Q: What does DFT (r2SCAN) give for tetragonal scheelite BVO in I41/a (using the r2SCAN-rVV10 relaxed structure) (remark: of the electrons alone, at long wavelengths)?
A: The refractive index is 2.55 and the birefringence magnitude is 0.202.
Experiment gives BiVO4 (phase not stated) a refractive index of 2.45 (at 670 nm, mean index).

Q: What does PBE+U give for Zn2MoO4(SeO3) in P21?
A: The mean atomic volume is 15 Å³ per atom.
Experimentally, Zn2MoO4(SeO3) (P21) has a volume of 13.87 Å³/atom (293 K, diffraction).

Q: What does G₀W₀@HSE06 give for Ba2ZrS4 in I4/mmm (on the r2SCAN+rVV10 structure)?
A: The theoretical smallest direct band-gap energy Eg,dir is 2.10 eV.

Task: estimate the r2SCANh result for inverse spinel magnesium ferrite in Imma.
Answer: magnetic moment per atom 0.0 μ_B/atom
Measurements on MgFe2O4 (spinel, Fd-3m) find a saturation moment per atom of 0.157 μB.

Task: estimate the HISS result for PtAs2 in Pa-3 (on the r2SCAN structure).
Answer: theoretical energy band gap 0.9 eV
When it is measured, the band gap is 0.55 eV.

Task: estimate the HSE06+D3 result for praseodymium dihydride (PrH2) in Fm-3m.
Answer: cell length a 5.469 angstrom
In the lab, it shows a = 5.515 Å.

Task: estimate the hybrid DFT (HSE06) result for Ni2SiO4 in Fd-3m.
Answer: theoretical smallest direct band-gap energy Eg,dir 4.98 eV

Q: What does HSE06+D3 give for La3Si2 (lanthanum silicide) in P4/mbm?
A: The mean atomic volume is 26 Å³ per atom.

Task: estimate the DFT (PBEsol) result for cobalt phosphorus trisulfide (CoPS3) in C2/m.
Answer: mean atomic volume 17 Å³ per atom

Q: What does B3LYP give for monoclinic lithium metaborate?
A: The theoretical smallest direct band-gap energy Eg,dir is 7.33 eV.
When it is measured, the optical gap is 7.56 eV (vacuum-UV transmission cutoff).

Task: estimate the BLYP result for kalininite (zinc thiochromite).
Answer: frequency of the highest optical mode at Γ with LO–TO splitting 353 cm-1

Q: What does AM05 give for CuAu-type NbIr?
A: The formation energy is -0.5 eV/atom.

Task: estimate the HSE06, corrected for spin-orbit coupling result for perite PbBiO2Cl.
Answer: theoretical energy band gap 3.0 eV
Measurements on it find an optical gap of 2.45 eV (at an unstated temperature, by diffuse reflectance, on a powder).

Task: estimate the r2SCANh result for L12 ScPt3.
Answer: mean atomic volume 16 Å³ per atom
Experiment gives ScPt3 (Pm-3m) a volume of 15.45 Å³/atom (diffraction).

Task: estimate the HSEsol result for YbAs in Fm-3m.
Answer: spin moment of ytterbium 0.95 Bohr magnetons
As measured, it has an ordered moment of 0.85 μB (for Yb).

Q: What does r2SCANh give for CsGdHgSe3 (cesium gadolinium mercury selenide) in Cmcm (using the r2SCAN-rVV10 relaxed structure)?
A: The theoretical energy band gap is 2.4 eV.
As measured, it has a band gap of 2.53 eV (orthorhombic, single crystal, (001) face).

Q: What does r2SCAN+U give for cubic perovskite potassium nickel trifluoride (remark: in its own antiferromagnetic order)?
A: The magnetic moment per atom is 0.0 μ_B/atom.

Q: What does PBE+U give for W18O49 in P2/m?
A: The spin moment of tungsten is 0.78 Bohr magnetons.

Q: What does DFT (r2SCAN) give for magnetite (ferroferric oxide)?
A: The magnetic moment per atom is 0.6 μ_B/atom.
In experiments on it, the saturation moment per atom is 0.586 μB (inverse spinel, low temperature).

Task: estimate the PBE+D3 result for rock-salt AgCl in Fm-3m (remark: of the electrons alone, at long wavelengths).
Answer: refractive index 2.27 and birefringence magnitude 0.000
Measurements on it find a refractive index of 2.07 (face centered cubic, at 600 nm).

Task: estimate the r2SCAN+D4 result for rocksalt barium oxide in Fm-3m.
Answer: static k value 57
Experimentally, BaO (Fm-3m) has a static permittivity of 34 (at 248 and 333 K, 600 MHz).

Task: estimate the hybrid DFT (HSE06) result for dicalcium cuprate (Ca2CuO3) in Immm.
Answer: mean atomic volume 12 Å³ per atom
When it is measured, the volume is 12.56 Å³/atom (diffraction).

Q: What does BLYP give for galena (lead(II) sulfide) in Fm-3m (remark: of the electrons alone, at long wavelengths)?
A: The refractive index is 3.76 and the birefringence magnitude is 0.000.
Experimentally, it has a refractive index of 4.3 (galena, single crystal, absorbing crystal).

Q: What does hybrid DFT (HSE06) give for rocksalt lithium bromide in Fm-3m (structure from r2SCAN relaxation)?
A: The theoretical energy band gap is 6.2 eV.
As measured, it has a band gap of 7.6 eV (rock salt, mostly low-temperature values).